{"formula": "YAgMgTe3", "sg": "R3m", "xc": "r2SCANh", "mean atomic volume [Å^3/atom]": 33}
{"formula": "Pt₂Au₄Ga", "sg": "I4/mmm, tetragonal", "xc": "r2SCAN meta-GGA", "mean atomic volume [Å^3/atom]": 16}
{"formula": "Sn2S3", "sg": "R-3m", "observed": "Sn2S3 (Pnma): volume = 23.34 Å³/atom (diffraction)", "xc": "r2SCAN+rVV10", "mean atomic volume [Å^3/atom]": 23}
{"formula": "KFeOS", "sg": "Cmcm, orthorhombic", "xc": "r2SCAN meta-GGA", "mean atomic volume [Å^3/atom]": 19}
{"formula": "silver titanate", "sg": "Cmcm, orthorhombic", "observed": "Ag2TiO3 (C2/c): volume = 13.18 Å³/atom (diffraction)", "xc": "r2SCAN+U", "mean atomic volume [Å^3/atom]": 16}
{"formula": "Ni₁₀Si₂AsO₁₆", "sg": "R3̄m, rhombohedral", "xc": "r2SCAN meta-GGA", "mean atomic volume [Å^3/atom]": 10}
{"formula": "Co₂NiPt", "sg": "P4₂/mmc, tetragonal", "xc": "r2SCAN meta-GGA", "mean atomic volume [Å^3/atom]": 12}
{"formula": "Cu₂Ga₃AsSe₂S₂", "sg": "I4̄m2, tetragonal", "xc": "r2SCAN meta-GGA", "mean atomic volume [Å^3/atom]": 21}
{"formula": "Mg16Ni21O40", "sg": "C2/m", "xc": "r2SCAN+U", "mean atomic volume [Å^3/atom]": 9}
{"formula": "Ca₂Mg₂(CN₂)N₂", "sg": "P6₃/mmc, hexagonal", "xc": "HSE06 hybrid DFT", "mean atomic volume [Å^3/atom]": 14}
{"formula": "lithium gallate", "sg": "Cm, monoclinic", "observed": "LiGaO2 (Pna21): volume = 10.75 Å³/atom (diffraction)", "xc": "r2SCAN meta-GGA", "mean atomic volume [Å^3/atom]": 11}
{"formula": "GeSb3O6", "sg": "P21", "xc": "r2SCAN+rVV10", "mean atomic volume [Å^3/atom]": 16}
{"formula": "δ-titanium hydride", "sg": "Fm3̄m, cubic", "observed": "volume = 7.25 Å³/atom (diffraction)", "xc": "r2SCAN meta-GGA", "mean atomic volume [Å^3/atom]": 7}
{"formula": "SrMgMo₃O₈", "sg": "P6₃mc, hexagonal", "xc": "r2SCAN+U", "mean atomic volume [Å^3/atom]": 14}
{"formula": "Na₂Sn₂S₃", "sg": "I2₁3, cubic", "xc": "r2SCAN meta-GGA", "mean atomic volume [Å^3/atom]": 25}
{"formula": "Tl₂VO₃", "sg": "Pnma, orthorhombic", "xc": "r2SCAN+U", "mean atomic volume [Å^3/atom]": 19}
{"formula": "ScNbN₂", "sg": "C2/m, monoclinic", "case": "no spin", "xc": "r2SCAN meta-GGA", "mean atomic volume [Å^3/atom]": 11}
{"formula": "LiBeP", "sg": "Pnma", "observed": "LiBeP (P4/nmm): volume = 13.15 Å³/atom (diffraction)", "xc": "r2SCAN+rVV10", "mean atomic volume [Å^3/atom]": 12}
{"formula": "indium oxybromide", "sg": "Pmmn, orthorhombic", "xc": "HSE06+D3", "mean atomic volume [Å^3/atom]": 21}
{"formula": "Sc5Zr4TiCo5Ni5As10", "sg": "R3m", "xc": "r2SCAN meta-GGA", "mean atomic volume [Å^3/atom]": 16}
{"formula": "VGe2", "sg": "I4/mmm", "xc": "r2SCAN meta-GGA", "mean atomic volume [Å^3/atom]": 14}
{"formula": "TaW3O12(NO2)", "sg": "C2", "xc": "r2SCAN+U", "mean atomic volume [Å^3/atom]": 15}
{"formula": "Cs₂PtTe₂", "sg": "Immm, orthorhombic", "xc": "r2SCAN+rVV10", "mean atomic volume [Å^3/atom]": 37}
{"formula": "CaCuO2", "sg": "Cmmm", "xc": "r2SCAN+U", "mean atomic volume [Å^3/atom]": 12}
{"formula": "HfGe₄S₆", "sg": "R3c, rhombohedral", "xc": "r2SCAN+rVV10", "mean atomic volume [Å^3/atom]": 22}
{"formula": "Fe₅Ge₂Te₂", "sg": "P3̄m1, trigonal", "xc": "r2SCAN meta-GGA", "mean atomic volume [Å^3/atom]": 18}
{"formula": "copper diselenide", "sg": "Pa3̄, cubic", "observed": "CuSe2 (Pnnm): volume = 20.40 Å³/atom (diffraction)", "xc": "r2SCAN meta-GGA", "mean atomic volume [Å^3/atom]": 19}
{"formula": "Au₂Sn", "sg": "P3̄m1, trigonal", "xc": "r2SCAN+rVV10", "mean atomic volume [Å^3/atom]": 22}
{"formula": "BeIn₂S₄", "sg": "Pnma, orthorhombic", "xc": "r2SCAN meta-GGA", "mean atomic volume [Å^3/atom]": 20}
{"formula": "Ba₂BiAlTe₃Se₂", "sg": "P2₁/c, monoclinic", "xc": "r2SCAN meta-GGA", "mean atomic volume [Å^3/atom]": 35}
{"formula": "CuHg", "sg": "P213", "xc": "r2SCAN meta-GGA", "mean atomic volume [Å^3/atom]": 17}
{"formula": "CdZnGe2As4", "sg": "I-4", "xc": "r2SCAN meta-GGA", "mean atomic volume [Å^3/atom]": 24}